{"compound": "D022 VPt₃", "space_group": "I4/mmm, tetragonal", "system": "ferromagnetic", "method": "TM", "remark": "doubtful: it includes the strain energy of another functional's geometry", "formation energy [eV per atom]": -0.46, "experiment": "VPt3 (I4/mmm): formation enthalpy = -110 kJ/mol (direct synthesis calorimetry at 1473 K)"}